Calculated properties

Compound & Space group & Functional & Result & measured \\
\hline
CdPRb & P4/nmm & HSEsol & theoretical E$_g$ (direct) 1.22 eV; volumetric mass density 4.74 g cm⁻³; formation energy with respect to competing phases -81 meV atom⁻¹ & - \\
MgF2 & I41/amd & HSE06 & theoretical E$_g$ (direct) 9.70 eV; volumetric mass density 2.84 g cm⁻³; formation energy with respect to competing phases 27 meV atom⁻¹ & MgF2 (P42/mnm): band gap = 12.2 eV; MgF2 (sellaite, rutile type, P42/mnm): density = 3.177 g/cm³ (291 K, X-ray diffraction) \\
rhombohedral Cr2S3 & R-3 & r2SCAN+rVV10 & theoretical E$_g$ (direct) 0.87 eV & band gap = 0.98 eV (powder, UV-Vis absorption) \\
Na2TeO3 & Cc & r2SCANh & theoretical E$_g$ (direct) 4.40 eV; volumetric mass density 4.14 g cm⁻³ & - \\